| formula | symmetry | system | theory | remark | result | expt. |
|---|---|---|---|---|---|---|
| Ru3CoNiAl5 | P4mm | at 12 GPa | r²SCAN | - | V/N 12.0 Å^3/atom | - |
| Fe13Ge3 | Pm-3m | -0.75% biaxial strain in the (001) plane | PBEsol+DMFT | - | largest persistent d-electron local moment in the paramagnet 2.296 Bohr magnetons; largest instantaneous d-shell magnetic moment 2.564 Bohr magnetons | - |
| K2N2Cl | C2/m | +2.25% uniaxial strain along [100] | SCAN | - | theoretical VBM–CBM gap 0.00 eV | - |
| Sn2CoCu4Ag | Pmm2 | - | r²SCAN | doubtful: the cells may be in different spin or electronic states, so their differences needn't come from the stated change | b 5.679 angstrom; mass density 9.220 g/cm^3; mean nearest-neighbour distance 2.630 angstrom; shortest bond length from Sn to its first coordination sphere 2.672 angstrom; d_max from Sn to its first coordination shell 3.057 angstrom | - |
| Hf2Nb3MoN6 | Amm2 | -3% biaxial strain in the (001) plane | MACE-MPA-0 (machine-learned potential) | - | total energy per atom referenced to zero strain 33.17 meV per atom; average in-plane stress (tensile positive) -15.86 GPa | - |
| PdCo2CrN | P4/mmm | +0.8% uniaxial deformation along [001] | PBEsol+DMFT | - | largest persistent d-electron local moment in the paramagnet 3.177 Bohr magnetons; largest instantaneous d-shell magnetic moment 3.499 Bohr magnetons | - |
| L10 PtFe | - | - | PET-OMat-S (machine-learned potential) | - | V/N 14.0 Å^3/atom | volume 13.80 Å³/atom (diffraction) |
| Pd3TeSe5 | R3 | - | MACE-MPA-0 (machine-learned potential) | doubtful: it includes the strain energy of another functional's geometry | E_f -0.28 eV atom⁻¹ | - |
| PdNiBaP4 | I-4m2 | -1% uniaxial deformation along [100] | r2SCAN+rVV10 | - | V/N 18.5 Å^3/atom | - |
| InScY2Na4S8 | C2/m | - | r²SCAN | - | E_f -1.85 eV atom⁻¹ | - |
| BiInRb2Br6 | Fm-3m | - | r²SCAN | - | E_onset (α = 10 μm⁻¹) 1.680 eV; reflectance (589 nm) 27.89 %; index of refraction at 589 nm 2.677; absorption index k at 589 nm 1.153; index of refraction at 193 nm 1.457; absorption index k at 193 nm 0.517 | - |
| LaCuGe | P-6m2 | +0.75% biaxial strain in the (0001) plane | WC | - | V/N 21.5 Å^3/atom | - |
| RuMg6S6O2 | I4/mmm | - | r²SCAN | - | E_f -1.50 eV atom⁻¹ | - |
| ScAg2SbS4 | P2/m | - | HSE06 | - | E_onset (α = 10 μm⁻¹) 2.119 eV; reflectance (589 nm) 39.33 %; index of refraction at 589 nm 4.321; absorption index k at 589 nm 0.419; index of refraction at 193 nm 1.646; absorption index k at 193 nm 1.984 | - |
| Al3CoIr2 | P4/mmm | - | PBEsol+DMFT | - | largest persistent d-electron local moment in the paramagnet 0.246 Bohr magnetons; largest instantaneous d-shell magnetic moment 1.354 Bohr magnetons; m*/m_band 1.439 | - |
| Bi3In2Sb | P-6m2 | -4.5% [0001] uniaxial strain, lateral dimensions fixed | PBEsol | - | theoretical VBM–CBM gap 0.00 eV | - |
| GaRhV3Nb3 | R3 | - | MGGAC | - | density of electronic states g(E) within roughly 0.2 eV on either side of the Fermi level 1.050 states/eV per atom | - |
| InTaNi2 | P4/mmm | on the lattice of AlTaNi2 | HSE06 | - | c44 144.6 GPa | - |
| Rh6CrLu | P4/mmm | - | PBEsol | - | E_f -0.32 eV atom⁻¹ | - |
| Zn2SSe | Cm | +1% uniaxial deformation along [100] | Stillinger-Weber (force field) | - | total energy per atom referenced to zero strain 0.536 meV per atom; uniaxial normal stress (compression negative) 0.829 GPa | - |
| Os2YGeP | I4mm | - | r²SCAN | - | V/N 16.7 Å^3/atom | - |
| W2AgTe4 | P3m1 | - | LAK | doubtful: it includes the strain energy of another functional's geometry | E_f 0.20 eV atom⁻¹ | - |
| TiSSe | - | sheet, +4% uniaxial strain in its plane, at right angles to a shortest lattice vector | PBEsol | - | E_vac − EF 5.45 eV | - |
| V6C3N | R3 | - | r²SCAN | - | density of electronic states g(E) within roughly 0.2 eV on either side of the Fermi level 0.634 states/eV per atom | - |
| ULi2S3 | C2/m | - | PBEsol | - | B0 44 GPa | - |
| B20 MnSi | - | +1.5% uniaxial deformation along [001] | PBEsol | - | V/N 11.4 Å^3/atom | unstrained MnSi (P213): volume 11.82 Å³/atom (diffraction) |
| RhMnCl6 | C2 | FM configuration | LDA | - | maximum local spin moment 3.655 Bohr magnetons | - |
| CuLiSe | P6_3/mmc | - | PBEsol | - | B0 52 GPa | - |
| Nb6HfC2N5 | Imm2 | pressure: 16 GPa | r²SCAN | - | density of electronic states g(E) within roughly 0.4 eV on either side of the Fermi level 0.383 states/eV per atom | - |
| Ga2AsPO6 | R3m | - | LMBJ | doubtful | directionally averaged hole effective mass (harmonic mean) 5.958 m₀ | - |
| Al2CuPtTi2 | P-6m2 | -0.8% uniaxial deformation along [1-100] | optB86b-vdW | - | density of electronic states g(E) within roughly 0.2 eV on either side of the Fermi level 0.887 states/eV per atom | - |
| Sc4PdAg3 | P4/mmm | - | PBEsol | - | c33 123.2 GPa; c44 46.13 GPa; Hill-averaged Poisson ratio 0.346; polycrystalline longitudinal elastic wave velocity vl 4.634 km/s; transverse wave speed cT in a polycrystalline solid 2.246 km/s; elastic Debye temperature θD 282.3 K | - |